When Be3 Eu1 O4 (P-62c) is calculated with r2SCAN, the volume is 10.1 Å³ per atom. When B5 Li1 Ta1 W3 (P-1) is calculated with PBE, the ρ_calc is 12.69 g/cc, the energy of cohesion is 7.04 eV atom⁻¹ and the total density of states (TDOS) at EF is 0.24 per eV per atom. When Be1 Li3 O5 P1 (P21) is calculated with r2SCAN, the high-frequency dielectric constant ε∞ (r2SCAN) is 2.58. We ran r2SCAN on Br1 Mo3 S3 (R-3) and found that its modulus of rigidity is 18.6 GPa and its Young modulus is 48.8 GPa. We ran r2SCAN+rVV10 on tetragonal ZrOS and found that its volume is 13.7 Å³ per atom. In the lab, ZrOS (P213) shows a volume of 15.40 Å³/atom (diffraction). We ran HSE06 on Ca1 H4 Rb2 (I4/mmm) and found that its theoretical Eg^dir is 4.42 eV. We ran r2SCAN+rVV10 on Y4Bi2Te3 (P-3m1) and found that its theoretical band gap is 0.19 eV. When CdS2O7 (C2/c) is calculated with r2SCAN, the volume is 14.5 Å³ per atom. When KLaS2 (R-3m) is calculated with r2SCAN, the B0 is 40 GPa. When Hg4 O1 Ti2 (P-3m1) is calculated with r2SCAN, the ΔHf is -0.74 eV atom⁻¹. When CaPdPb (P-62m) is calculated with r2SCAN, the B0 is 65 GPa. When CrSeBr (Pmmn) is calculated with r2SCAN+rVV10, the ΔHf is -0.94 eV atom⁻¹. When Bi1 I1 O2 Sn1 (Cmcm) is calculated with HSE06, the volume is 21.6 Å³ per atom. When Cu1 H6 K2 Li1 (Fm-3m) is calculated with r2SCAN, the ΔHf is -0.08 eV atom⁻¹. When rutile CrO2 is calculated with HSE06, the theoretical band gap is 0.00 eV. When Fe4BeP (I422) (transition: Curie) is calculated with PBE linear response, Monte Carlo, the TC (linear response) is 977 K. When Cs1 Hg1 Pr1 Se3 (Cmcm) is calculated with HSE06 (remark: 4f levels left out), the theoretical Eg^dir is 2.24 eV. When C2 Na1 O6 Y1 (P2) is calculated with r2SCAN, the ρ_calc is 2.39 g/cc, the energy relative to the most stable decomposition products is 51 meV atom⁻¹ and the energy of cohesion is 5.97 eV atom⁻¹. When Ti3AlC (Pm-3m) is calculated with PBE, the modulus of rigidity is 102 GPa and the Young modulus is 251 GPa. In the lab, it shows a shear modulus of 83.4 GPa (powder) and a Young's modulus of 208.9 GPa (powder). When elpasolite Cs2NaLaCl6 is calculated with r2SCAN0, the volume is 33.3 Å³ per atom. When Na2 Zn1 (I4/mmm) is calculated with r2SCAN, the volume is 27.0 Å³ per atom. When Al1 Cl1 O1 (Pmmn) is calculated with vdW-DF-cx, the theoretical difference between the minimum direct gap and the fundamental band gap of the freestanding monolayer is 0.25 eV, the monolayer ionization potential is 7.92 eV, the vacuum level difference across the freestanding monolayer is 0.00 eV, the theoretical band gap increase from bulk to freestanding monolayer is 0.01 eV and the net magnetic moment per unit area of a freestanding monolayer is 0 μB per nm². We ran r2SCAN on Cl2 Yb1 (Pbca) and found that its theoretical band gap is 1.34 eV. When F8 Np1 Zr1 (I4122) is calculated with r2SCAN, the net magnetization is 0.30 Bohr magnetons per atom. When Ni1 S3 Se2 Ta2 (C2/m) is calculated with r2SCAN+rVV10, the ΔHf is -0.92 eV atom⁻¹. We ran r2SCAN on Cu1 Fe3 Na2 O8 (P2) and found that its maximum local magnetic moment is 2.97 μB, its magnetic polarization J is 0.00 T and its lowest energy among non-FM spin configurations, referenced to FM is -146 meV per magnetic atom. We ran HSE06 on In1 Lu1 Se2 (R-3m) and found that its theoretical Eg^dir is 2.01 eV. We ran r2SCAN on B2 C1 Sc1 V2 (Cmmm) and found that its ΔHf is -0.74 eV atom⁻¹. When ZrTiIn2 (P4/mmm) is calculated with r2SCAN, the modulus of rigidity is 56 GPa and the Young modulus is 140 GPa. When V3O2N2H (P-6m2) is calculated with PBE, the volume is 8.3 Å³ per atom. When ScZrF6 (Fm-3m) is calculated with PBE, the volume is 18.0 Å³ per atom. When zavaritskite (BiOF) (P4/nmm) is calculated with PBEsol, the ρ_calc is 9.42 g/cc. As measured, it has a density of 9.21 g/cm³ (zavaritskite, from X-ray cell).